DFT results

1. NbS2 (R-3m), under 1 GPa pressure: BEEF-vdW (remark: without LO-TO splitting) highest phonon wavenumber at q = 0 (without LO–TO splitting) 391 cm⁻¹ [expt.: NbS2 (3-layer polytype, R3m) at ambient pressure: highest zone-centre phonon 450 cm⁻¹ (Raman spectroscopy)]
2. Zr2TiRh (P4/mmm): HSE06 (remark: without LO-TO splitting) highest phonon wavenumber at q = 0 (without LO–TO splitting) 238 cm⁻¹